With r2SCAN-L, we obtain for trigonal Ga3P2As (P3m1) (biaxially strained by -1.5% in the (0001) plane) a computed smallest direct gap of 1.530 eV. With r2SCAN meta-GGA, we obtain for orthorhombic AlB2PAs2 (Imm2) (under uniaxial strain of +3.6% in the [010] direction) a volume of 16 Å³ per atom. Calculations on triclinic Ca2V2O7 (calcium pyrovanadate) (P-1) with HSEsol yield a computed smallest direct gap of 4.558 eV. In experiments on it, the band gap is 2.67 eV (powder, UV-visible absorption edge). Calculations on monoclinic CoPt2Ni (P2/m) (+2.4% (001) biaxial strain, out-of-plane dimension fixed) with LAK yield a net magnetic moment of 0.9 μB per atom. Calculations on TaSi2 (P4/nmm) with r2SCAN meta-GGA yield a volume of 15 Å³ per atom. When TaSi2 (P6422) is measured, the volume is 14.47 Å³/atom (diffraction). Calculations on orthorhombic TaW2MoP4 (Pmm2) with HSE06 hybrid DFT (remark: doubtful: it includes the strain energy of another functional's geometry) yield a formation energy of -0.7 eV per atom. Calculations on trigonal ordered In0.25Al0.75N (P3m1) (pressurized to 8 GPa) with QSGW yield a computed smallest direct gap of 3.562 eV. Calculations on tetragonal SnMg3O4 (P-4m2) with AM05 (remark: without LO-TO splitting) yield a highest zone-center phonon frequency of 600 cm⁻¹. With HISS, we obtain for kesterite Ag2ZnGeS4 a computed band gap of 2.8 eV. As measured, Ag2ZnGeS4 (phase not stated) has a band gap of 2.5 eV (powder). With HSE12, we obtain for TiNbZn4 (F-43m) a density of states within about 0.2 eV of the Fermi level of 0.581 states/eV per atom. With HISS, we obtain for tetragonal TiNiIrSn (I-4m2) (remark: without LO-TO splitting) a highest zone-center phonon frequency of 260 cm⁻¹. Calculations on orthorhombic NiAl3 (nickel trialuminide) (Pmmm) with optB88-vdW yield a computed band gap of 0.0 eV. Measurements on NiAl3 (Pnma) find a band gap of 0 eV (metallic, no gap). With HSE06 hybrid DFT, we obtain for Y2RhGe (Amm2) (on the lattice of Y2AuGe) a lowest optical phonon at the zone centre (negative if imaginary) of 64.10 cm⁻¹. With HISS, we obtain for tetragonal YAg2In (I4/mmm) a density of states within about 0.4 eV of the Fermi level of 0.269 states/eV per atom. With HSE06+D3(BJ), we obtain for orthorhombic CuSiO3 (copper metasilicate) (Pmma) (biaxially strained by +1% in the (001) plane) (remark: not the ground state) a volume of 11 Å³ per atom. As measured, unstrained CuSiO3 (R-3) has a volume of 15.50 Å³/atom (diffraction). Calculations on hexagonal HfTe (P-6m2) with r2SCAN meta-GGA yield a volume of 23 Å³ per atom.